BiAuCa2 (Fm-3m) was studied in DFT-r2SCAN, where its Poisson's ratio (Voigt–Reuss–Hill average) equals 0.263, its aggregate compressional wave velocity VP equals 3.310 km/s, its transverse wave speed cT in a polycrystalline solid equals 1.877 km/s and its Debye temperature from elastic constants equals 206.5 K. Within DFT-PBEsol, rock-salt GaN (Fm-3m) is found to have a Poisson's ratio (Voigt–Reuss–Hill average) of 0.229, an aggregate compressional wave velocity VP of 7.686 km/s, a transverse wave speed cT in a polycrystalline solid of 4.559 km/s and a Debye temperature from elastic constants of 712.0 K. Experimentally, GaN (P63mc) has a Poisson's ratio of 0.18 (single crystal, 298 K), a longitudinal speed of sound of 7.799 km/s (single crystal, average of measured single-crystal elastic constants), a transverse speed of sound of 4.44 km/s (from the single-crystal elastic constants) and a Debye temperature of 608 K. Within DFT-PBEsol, GaRuZn (Pmmm) is found to have a Poisson's ratio (Voigt–Reuss–Hill average) of 0.301, an aggregate compressional wave velocity VP of 5.277 km/s, a transverse wave speed cT in a polycrystalline solid of 2.813 km/s and a Debye temperature from elastic constants of 367.8 K. Within DFT-PBEsol, Nb2O5 (C2/m) is found to have a Poisson's ratio (Voigt–Reuss–Hill average) of 0.334, an aggregate compressional wave velocity VP of 5.082 km/s, a transverse wave speed cT in a polycrystalline solid of 2.539 km/s and a Debye temperature from elastic constants of 326.4 K. Experimentally, Nb2O5 (P2/m) has a Poisson's ratio of 0.32 (polycrystal, 295 K, sonic resonance).